DFT results

As measured, CsBr (Pm-3m) has an electronic permittivity of 2.83 and a refractive index of 1.669 (n infinity, electronic limit, no wavelength). r2SCAN meta-GGA predicts that CsBr (P63/mmc) has an average high-frequency dielectric constant of 2.464, a direction-averaged n(0) of 1.570 and a birefringence (n_e − n_o) of 0.030.

DFT (PBEsol) gives KTiF₂Br₂ (#123) a calculated bandgap energy of 0.0 eV.

r²SCAN+SOC predicts that TaV₃CN (#8) (remark: doubtful: it includes the strain energy of another functional's geometry) has a formation energy of -0.8 eV atom⁻¹.

r2SCAN meta-GGA gives Li2TaNb5O16 (P1) a wavenumber of the lowest-lying optical phonon at the Brillouin zone centre (negative if imaginary) of 67.21 cm-1, an average high-frequency dielectric constant of 5.133 and a direction-averaged n(0) of 2.266.

DD-RSH-CAM gives AlB2N3 (P63mc) (-1.5% biaxial strain in the (0001) plane, other dimensions held) a calculated bandgap energy of 5.9 eV.

In experiments on unstrained TiCo3 (Pm-3m), the volume is 11.38 Å³/atom (diffraction). MACE-MPA-0 (machine-learned potential) predicts that L12 TiCo₃ (#221) (-1.2% biaxial strain in the (111) plane) has a mean atomic volume of 11 A^3/atom.

TM gives intermetallic ScHf₂Pt₃ (#123) a mean atomic volume of 18 A^3/atom.

PET-MAD-S 1.6 (machine-learned potential) predicts that GeSi3 (Cm) has a wavenumber of the lowest-lying optical phonon at the Brillouin zone centre (negative if imaginary) of 89.54 cm-1.

DFT (PBEsol) predicts that CsRbI2 (P4/mmm) has a second-order elastic constant C33 of 27.71 GPa, a second-order elastic constant C44 of 5.97 GPa, a Poisson's ratio from the Hill-averaged bulk and shear moduli of 0.259, a v_L (polycrystal) of 2.280 km/s, a S-wave velocity of the polycrystalline material of 1.301 km/s and a θ_D from the mean sound velocity of 122.3 K.

r2SCAN meta-GGA gives the cobalt gallium selenide CoGa₂Se₄ (#121) a magnetization M of 0.0 μB/atom.

BLYP predicts that Na2HfF6 (P-62m) has a calculated bandgap energy of 7.2 eV.

In the lab, Ca (phase not stated) shows a band gap of 0 eV (metallic, no gap). HSE12s gives hcp Ca (P63/mmc) a calculated bandgap energy of 0.0 eV.

HSE06 hybrid DFT gives Li4ZrS4 (I-42m) a mean atomic volume of 22 A^3/atom.

DFT (PBEsol) gives Pt2CuGa2 (P-3m1) (remark: without LO-TO splitting) a top zone-centre optical mode of 221 cm-1.

BEEF-vdW predicts that intermetallic ScIrRhGa (#216) has a formation energy of -0.9 eV atom⁻¹.

DFT (PBEsol) predicts that SnTiSiGeO₇ (#1) (on the lattice of SnHfSiGeO7) has a calculated smallest valence-to-conduction band gap at the same k-point of 1.728 eV.